Task: estimate the PBEsol result for nickeline (NiAs) (P63/mmc) (at 2 GPa).
Answer: elastic Debye temperature 364.9 K

Q: What does r2SCAN give for rhombohedral Bi (R3̄m) (pressurized to 1 GPa)?
A: The volume is 35.4 Å³ per atom.
In the lab, Bi (R-3m) at ambient pressure shows a volume of 35.38 Å³/atom (diffraction).

Q: What does PBE give for ordered TaAs₀.₅P₀.₅ (P6̄m2)?
A: The energy of formation is -0.75 eV per atom.

Q: What does PET-OMAD-S (machine-learned potential) give for L12 Ag3Mg (Pm-3m)?
A: The shear modulus (Hill average) is 36.59 GPa, the Young's modulus (Hill average) is 96.59 GPa, the elastic constant C11 is 120.8 GPa, the elastic constant C12 is 73.57 GPa, the elastic constant C44 is 49.05 GPa and the Poisson's ratio (Hill average) is 0.320.